Computed values

Within r2SCAN meta-GGA, Ta4Mo3 (I4/mmm) is found to have a lattice constant a of 3.229 Å, a cell parameter along the c axis of 22.66 Å, a volumetric mass density of 14.22 g/cm3, an average nearest-neighbor distance of 2.774 Å, a minimum distance from Mo to its nearest neighbors of 2.762 Å and a longest Mo bond length in the first coordination shell of 2.802 Å.

Within r2SCAN+D3(BJ), NbPt4Se8Te2 (P3m1) (+0.8% (0001) biaxial strain) is found to have a lattice constant a of 3.762 Å, a cell parameter along the c axis of 27.47 Å, a volumetric mass density of 8.681 g/cm3, an average nearest-neighbor distance of 2.566 Å, a minimum distance from Nb to its nearest neighbors of 2.637 Å and a longest Nb bond length in the first coordination shell of 2.828 Å.

Sc2IrCoGa4 (Amm2) (+2% (001) biaxial strain) was studied in r2SCAN meta-GGA, where its lattice constant a equals 6.721 Å, its b equals 4.169 Å, its cell parameter along the c axis equals 9.389 Å, its volumetric mass density equals 7.827 g/cm3, its average nearest-neighbor distance equals 2.524 Å and its minimum distance from Ir to its nearest neighbors equals 2.545 Å.

Within r2SCAN meta-GGA, purple plague (AuAl2) (-1% (111) biaxial strain) is found to have a lattice constant a of 5.985 Å, a volumetric mass density of 7.778 g/cm3, an average nearest-neighbor distance of 2.588 Å, a minimum distance from Au to its nearest neighbors of 2.588 Å, a longest Au bond length in the first coordination shell of 2.603 Å and a strain perpendicular to the (111) plane of 0.968 %. As measured, unstrained AuAl2 (C1 (fluorite or antifluorite type), Fm-3m) has a = 5.99 Å. As measured, unstrained AuAl2 (C1, Fm-3m) has a density of 7.5 g/cm³.

Within r2SCAN meta-GGA, Ni12AlP3 (P4/mmm) is found to have a lattice constant a of 3.473 Å, a cell parameter along the c axis of 13.89 Å, a volumetric mass density of 8.171 g/cm3, an average nearest-neighbor distance of 2.406 Å, a minimum distance from P to its nearest neighbors of 2.362 Å and a longest P bond length in the first coordination shell of 2.511 Å.

GaS (Pnnm) (relaxed from the Pnnm structure) was studied in DFT (PBEsol) (remark: doubtful), where its lattice constant a equals 4.599 Å, its b equals 9.582 Å, its cell parameter along the c axis equals 3.637 Å, its average nearest-neighbor distance equals 2.326 Å and its shortest interatomic distance involving Ga equals 2.326 Å.

Within r2SCAN+D3(BJ), C8H7BrO2 (P-1) (at 4 GPa) is found to have a lattice constant a of 6.771 Å, a b of 7.004 Å, a cell parameter along the c axis of 7.434 Å, a volumetric mass density of 2.284 g/cm3, an average nearest-neighbor distance of 1.183 Å and a minimum distance from C to its nearest neighbors of 1.077 Å. Experimentally, C8H7BrO2 (P-1) has a = 7.11, b = 7.747, c = 7.835 Å (single crystal, 173 K, single-crystal X-ray diffraction, on the paper's own axes).

Mn3B4 (Immm) (at 16 gigapascals) was studied in r2SCAN meta-GGA, where its lattice constant a equals 2.900 Å, its b equals 2.925 Å, its cell parameter along the c axis equals 12.65 Å, its volumetric mass density equals 6.440 g/cm3, its average nearest-neighbor distance equals 1.900 Å and its minimum distance from Mn to its nearest neighbors equals 2.118 Å. When Mn3B4 (Immm) is measured, a = 2.96, b = 3.032, c = 12.86 Å (diffraction, on the paper's own axes). When Mn3B4 (Ta3B4 type, Immm) at ambient pressure is measured, the density is 5.99 g/cm³ (X-ray density, X-ray diffraction).

Within r2SCAN+rVV10, Ga2B4N5P (P3m1) is found to have a lattice constant a of 2.772 Å, a cell parameter along the c axis of 18.61 Å, a volumetric mass density of 3.804 g/cm3 and an average nearest-neighbor distance of 1.703 Å.

Within r2SCAN meta-GGA, GeBi2Se2Te2 (R-3m) is found to have a lattice constant a of 4.192 Å, a cell parameter along the c axis of 39.67 Å, a volumetric mass density of 7.457 g/cm3, an average nearest-neighbor distance of 2.905 Å, a minimum distance from Bi to its nearest neighbors of 2.900 Å and a longest Bi bond length in the first coordination shell of 2.900 Å.

AgZn2GaO4 (I-42m) (at 8 GPa) was studied in HSE06 hybrid DFT, where its lattice constant a equals 4.814 Å, its cell parameter along the c axis equals 8.334 Å, its volumetric mass density equals 6.404 g/cm3, its average nearest-neighbor distance equals 1.918 Å, its minimum distance from O to its nearest neighbors equals 1.826 Å and its longest O bond length in the first coordination shell equals 1.968 Å.

Sc3InAlN5 (R3m) was studied in r2SCAN meta-GGA, where its lattice constant a equals 3.162 Å, its cell parameter along the c axis equals 38.36 Å, its volumetric mass density equals 5.199 g/cm3 and its average nearest-neighbor distance equals 2.210 Å.

BaCa3Sn2Sb4 (C2) (at 2 gigapascals) was studied in r2SCAN meta-GGA, where its lattice constant a equals 8.574 Å, its b equals 9.249 Å, its cell parameter along the c axis equals 8.560 Å, its volumetric mass density equals 5.429 g/cm3, its average nearest-neighbor distance equals 3.142 Å and its minimum distance from Ca to its nearest neighbors equals 3.246 Å.

Within r2SCAN meta-GGA, stannite Cu2CdSnS4 is found to have a lattice constant a of 5.585 Å, a cell parameter along the c axis of 10.88 Å, a volumetric mass density of 4.760 g/cm3 and an average nearest-neighbor distance of 2.357 Å. When it is measured, a = 5.586 Å (tetragonal) and the density is 4.75 g/cm³ (tetragonal).

Within r2SCAN meta-GGA, Sr2MnO3 (C2/c) (+2% (001) biaxial strain) (remark: not the ground state) is found to have a lattice constant a of 5.762 Å, a b of 11.31 Å, a cell parameter along the c axis of 11.81 Å, a volumetric mass density of 4.807 g/cm3, an average nearest-neighbor distance of 2.175 Å and a minimum distance from Sr to its nearest neighbors of 2.456 Å.

La2Fe2CoPtB4 (C222) (-1.5% [001] uniaxial strain) was studied in r2SCAN meta-GGA, where its lattice constant a equals 5.263 Å, its b equals 10.27 Å, its cell parameter along the c axis equals 5.176 Å, its volumetric mass density equals 8.152 g/cm3, its average nearest-neighbor distance equals 2.189 Å and its minimum distance from B to its nearest neighbors equals 1.930 Å.

TaNb6WC4 (P3m1) (+1% (0001) biaxial strain) was studied in r2SCAN meta-GGA, where its lattice constant a equals 3.153 Å, its cell parameter along the c axis equals 19.59 Å, its volumetric mass density equals 9.556 g/cm3, its average nearest-neighbor distance equals 2.191 Å, its minimum distance from W to its nearest neighbors equals 2.144 Å and its longest W bond length in the first coordination shell equals 2.144 Å.

Within HSE06 hybrid DFT, Cd3Mg3S2Se4 (P3m1) (-1% [11-20] uniaxial strain) is found to have a lattice constant a of 4.227 Å, a cell parameter along the c axis of 20.57 Å, a volumetric mass density of 4.153 g/cm3, an average nearest-neighbor distance of 2.545 Å, a minimum distance from Mg to its nearest neighbors of 2.441 Å and a longest Mg bond length in the first coordination shell of 2.581 Å.

Within HSE06+D3, C4H4Cl2HgN2O (P21/c) (at 3 GPa) is found to have a lattice constant a of 9.903 Å, a b of 4.088 Å, a cell parameter along the c axis of 16.31 Å, a volumetric mass density of 3.699 g/cm3, an average nearest-neighbor distance of 1.384 Å and a minimum distance from C to its nearest neighbors of 1.076 Å.

Ga7N3As4 (R3m) (at 8 gigapascals) was studied in r2SCAN meta-GGA, where its lattice constant a equals 3.572 Å, its cell parameter along the c axis equals 62.05 Å, its volumetric mass density equals 6.027 g/cm3, its average nearest-neighbor distance equals 2.119 Å, its minimum distance from N to its nearest neighbors equals 1.910 Å and its longest N bond length in the first coordination shell equals 2.122 Å.

Within r2SCAN meta-GGA, Sc2RuPd (Fm-3m) is found to have a lattice constant a of 6.476 Å, a volumetric mass density of 7.273 g/cm3 and an average nearest-neighbor distance of 2.804 Å.

Within r2SCAN meta-GGA, Ag2Sb2SeS5 (Cm) (at 3 GPa) is found to have a lattice constant a of 13.98 Å, a b of 3.768 Å, a cell parameter along the c axis of 9.418 Å, a volumetric mass density of 5.006 g/cm3 and an average nearest-neighbor distance of 2.478 Å.

Na2H16SO12 (P-1) (+0.75% biaxial strain in the (001) plane) was studied in HSE06+D3, where its lattice constant a equals 7.938 Å, its b equals 8.130 Å, its cell parameter along the c axis equals 8.164 Å, its volumetric mass density equals 1.814 g/cm3, its average nearest-neighbor distance equals 1.145 Å and its minimum distance from Na to its nearest neighbors equals 2.336 Å.

ordered Zr0.5Ti0.5Te3 (P-1) was studied in r2SCAN+D3(BJ), where its lattice constant a equals 7.011 Å, its b equals 7.035 Å, its cell parameter along the c axis equals 10.81 Å, its volumetric mass density equals 6.636 g/cm3 and its average nearest-neighbor distance equals 2.836 Å.